Calculated properties

orthorhombic Al3AgAs2Te2 (Cmm2) was studied in r²SCAN+rVV10, where its formation energy equals -0.4 eV/atom.

Within r2SCAN, 15R-ZnS is found to have a formation energy of -1.0 eV/atom. In experiments on ZnS (phase not stated), the formation enthalpy is -206 kJ/mol (298 K).

monoclinic FeZr2Si2 (C2/m) was studied in r2SCAN, where its formation energy equals -0.8 eV/atom.

orthorhombic Cu3SI (Pnma) was studied in r²SCAN+rVV10, where its formation energy equals -0.1 eV/atom.

trigonal Ir2CuO6 (P321) was studied in r2SCAN, where its formation energy equals -0.8 eV/atom.

cubic SnPb6O8 (F-43m) was studied in r2SCAN, where its formation energy equals -1.3 eV/atom.

orthorhombic WBi2O6 (Aea2) was studied in r²SCAN+rVV10, where its formation energy equals -1.9 eV/atom. In experiments on WBi2O6 (Pca21), the formation enthalpy is -1441 kJ/mol, or -1.659 eV/atom (oxide-melt solution calorimetry).

Gd2SCl4 (C2/c) was studied in r2SCAN, where its formation energy equals -2.6 eV/atom.

Within r²SCAN+rVV10, rhombohedral Sn7CuPb24Te32 (R3m) is found to have a formation energy of -0.4 eV/atom.

orthorhombic Fe4LuGe2 (Pnnm) (no spin) was studied in r2SCAN, where its formation energy equals 0.1 eV/atom.

Within r2SCAN, orthorhombic AlGa2InO6 (Pna2_1) is found to have a formation energy of -2.3 eV/atom.

tetragonal Al2Mn (P4/mmm) was studied in r2SCAN, where its formation energy equals -0.2 eV/atom.

Within r2SCAN, rhombohedral GaFe (R-3m) is found to have a formation energy of -0.1 eV/atom.

Within HSE06, monoclinic V8TiIn7O32 (C2/m) is found to have a formation energy of -2.2 eV/atom.

Within r²SCAN+rVV10, hexagonal TaN (P-62m) is found to have a formation energy of -1.4 eV/atom. As measured, TaN (hexagonal) has a formation enthalpy of -251 kJ/mol, or -1.3 eV/atom (298 K).

NbRuB (Pmma) was studied in r2SCAN, where its formation energy equals -0.6 eV/atom.

orthorhombic SnSc2Y (Cmcm) was studied in r2SCAN, where its formation energy equals -0.5 eV/atom.

Within r²SCAN+rVV10, orthorhombic Ho3TlTe2 (Immm) is found to have a formation energy of -1.2 eV/atom.

Within r2SCAN, V6CoGa (Pm-3) is found to have a formation energy of -0.2 eV/atom.

Within r2SCAN, triclinic Sn2Co3Si (P1) is found to have a formation energy of 0.1 eV/atom.

Within r2SCAN, YGe64 (P-43m) is found to have a formation energy of 0.0 eV/atom.

tetragonal Nb54P (P4/mmm) (no spin) was studied in r2SCAN, where its formation energy equals 0.0 eV/atom.

Os3Ge7 (Im-3m) was studied in r2SCAN, where its formation energy equals 0.0 eV/atom.

Ag2PbHgTeSe3 (Cm) was studied in r²SCAN+rVV10, where its formation energy equals -0.1 eV/atom.